{"compound": "La2CuTiO6 (lanthanum copper titanium oxide)", "space_group": "C2/c", "method": "HSE06", "calculated band gap [eV]": 3.02}
{"compound": "Nb2CuBr2F12", "space_group": "P-1", "method": "HSE06", "calculated band gap [eV]": 0.81}
{"compound": "FeGe2", "space_group": "Fm-3m", "method": "r²SCAN", "calculated band gap [eV]": 0.00, "lab value": "FeGe2 (I4/mcm): band gap = 0 eV (metallic, no gap)"}
{"compound": "VO (vanadium oxide)", "space_group": "P63/mmc", "method": "HSE06", "calculated band gap [eV]": 3.29}